DFT results

diamond cubic Sn
functional: r²SCAN
bulk modulus: 44 GPa
measured: bulk modulus = 43 GPa (diamond cubic (alpha))